According to CHGNet 0.3.0 (machine-learned potential), Sc$_2$GaAlN$_4$ (Cm) (under biaxial strain of -1.5% in the (001) plane) has a cell volume per atom of 10.2 A^3/atom.
According to DFT (PBE), TaPbSe2 (P-6m2) (at 2 GPa) has a cell volume per atom of 24.2 A^3/atom. In the lab, TaPbSe2 (P-6m2) at ambient pressure shows a volume of 23.96 Å³/atom (diffraction).
At the DFT-LDA level, Bi$_2$RuAlO$_6$ (Fm$\bar{3}$m) (external pressure of 2 GPa) shows a calculated bandgap of 0.00 eV.
According to PBE0@PBE, NaInBr4 (R-3m) has a calculated minimum direct energy gap of 2.868 eV.
According to optB88-vdW, nickel monosilicide (Pmmn) has a cell volume per atom of 12.0 A^3/atom. Measurements on NiSi (Pnma) find a volume of 12.15 Å³/atom (diffraction).
At the DFT (PBE) level, PbGa$_5$P$_4$ (R3m) shows a DOS within ~0.2 eV of E$_F$ of 0.093 states/eV per atom.
At the DFT-LDA level, ordered Sn$_{0.25}$Si$_{0.25}$Ge$_{0.5}$ (P$\bar{4}$m2) (uniaxially strained by -3% along [100], zero transverse strain) shows a softest optical mode frequency at q = 0 (negative if unstable) of 56.70 cm⁻¹.
At the DFT (PBEsol) level, ScGaO$_3$ (R$\bar{3}$) (remark: doubtful: it includes the strain energy of another functional's geometry) shows an E$_f$ of -2.74 eV/atom.
According to DFT (PBE), BaSrZr$_2$O$_6$ (Amm2) (under biaxial strain of +1.6% in the (100) plane) has a longest O–X distance (X = first-shell neighbor) of 2.195 Å and an ε$_⊥$ (normal to the (100) plane) of -0.864 %.
According to PET-OMAD-S (machine-learned potential), Hf$_5$Zr$_2$N$_7$ (C2/m) (under biaxial strain of +2% in the (010) plane) has a cell volume per atom of 11.8 A^3/atom.
According to DFT (PBEsol), SnZrSi$_2$O$_8$ (I$\bar{4}$m2) (in the SnGeSi$_2$O$_8$ lattice) has a softest optical mode frequency at q = 0 (negative if unstable) of -66.57 cm⁻¹, an average high-frequency dielectric constant of 3.968, a polarization-averaged long-wavelength refractive index of 1.992 and a birefringence (n$_e$ − n$_o$) of 0.024.
At the PBE+U level, Sm2NiRuO6 (P21/c) shows an E$_f$ of -2.64 eV/atom.
At the r²SCANh level, ScInAlN3 (P3m1) (-0.5% biaxial strain in the (0001) plane) shows a calculated bandgap of 2.84 eV.
At the DFT (PBE) level, magnesium germanium nitride (R3m) shows an E$_f$ of -0.38 eV/atom.
According to r2SCAN meta-GGA, rock-salt SrO (Fm-3m) has a cell volume per atom of 17.3 A^3/atom. In experiments on it, the volume is 17.18 Å³/atom (diffraction).
At the DFT (PBEsol) level, TaHf$_4$C$_2$N$_3$ (R$\bar{3}$m) (under biaxial strain of +1.6% in the (0001) plane) shows an ε$_⊥$ (normal to the (0001) plane) of -1.217 %.
At the PBE+U level, Cs$_3$CuCoO$_4$ (Cmcm) shows a largest local spin magnetic moment μ$_{spin}$ of 1.820 μB.
According to SevenNet-0 (machine-learned potential), lithium iridate (C2/m) (ε_[001] = +3%, uniaxial) has a strain energy E$_s$ of 1.631 meV/atom and a tension-positive uniaxial stress of 1.324 GPa.
According to r²SCAN+D3(BJ), SrAl2ZrO6 (P4/mmm) (at 2 GPa) has a m$_h$* (harmonic average over directions) of 0.810 m0.
At the DFT (PBE) level, YFe$_3$NiC (P6/mmm) shows an a-axis length of 5.034 Å and a c lattice constant of 6.768 Å.
At the r2SCAN meta-GGA level, fcc silver (remark: doubtful) shows a DOS within ~0.2 eV of E$_F$ of 0.262 states/eV per atom.
According to SevenNet-0 (machine-learned potential), EuCd$_2$Ag$_3$ (Cmmm) has a modulus of rigidity (Hill average) of 19.07 GPa, a VRH-averaged elastic modulus E of 51.81 GPa, a Poisson's ratio ν$_H$ in the Hill approximation of 0.358, a polycrystalline longitudinal sound velocity of 3.226 km/s, a transverse elastic wave velocity in the polycrystal of 1.517 km/s and a θ$_D$ from elastic constants of 177.8 K.
At the DFT (PBEsol) level, PdPb2 (I4/mcm) (at 1 GPa) shows a DOS within ~0.2 eV of E$_F$ of 0.484 states/eV per atom and a temperature of fusion (T$_{fus}$) of 784.2 K. In the lab, PdPb2 (I4/mcm) at ambient pressure shows a melting point of 735 K.
At the r2SCAN meta-GGA level, HfTa$_2$ (Fd$\bar{3}$m) shows a DOS within ~0.2 eV of E$_F$ of 2.209 states/eV per atom.
According to LAK, W$_4$CS (I$\bar{4}$m2) has a DOS within ~0.2 eV of E$_F$ of 0.542 states/eV per atom.
According to CHGNet 0.3.0 (machine-learned potential), GeSi$_2$N$_4$ (R3m) (ε_[1$\bar{1}$00] = +1.2%, uniaxial) has a cell volume per atom of 9.2 A^3/atom.
At the PET-OMat-S (machine-learned potential) level, FeCo2Pd (P4/mmm) shows a cell volume per atom of 12.3 A^3/atom.
According to SevenNet-l3i5 (machine-learned potential), Ru$_6$GaSn (P$\bar{6}$m2) has a bulk modulus of 244 GPa.
At the DFT (PBE) level, Y$_2$C$_2$N$_4$O (C2/c) (under biaxial strain of +0.5% in the (001) plane) (remark: doubtful) shows a m$_h$* (harmonic average over directions) of 1.661 m0.
At the DFT (PBEsol) level, TaSiC2 (P3m1) (P3m1 order with 38% unlike pairs) shows a cell volume per atom of 12.2 A^3/atom.
At the PET-OMat-S (machine-learned potential) level, Co$_3$PdSi$_4$ (R3) (under biaxial strain of +1% in the (10$\bar{1}$0) plane) shows a cell volume per atom of 11.8 A^3/atom.
According to LAK, B$_3$ScAl$_2$N$_6$ (P31m) has a cell volume per atom of 9.0 A^3/atom.